HSE06+D3 gives rhombohedral As4Ga4HgS (R3m) a mean atomic volume of 22.5 Å³/atom. r²SCAN gives Ca2Ag12Ga5 (R-3m) a mean atomic volume of 18.8 Å³/atom. r2SCAN+rVV10 gives dhcp La (P63/mmc) a mean atomic volume of 36.0 Å³/atom. Experiment gives it a volume of 37.42 Å³/atom (diffraction). r²SCAN predicts that FeRh5Ga4 (R-3m) has a mean atomic volume of 13.5 Å³/atom.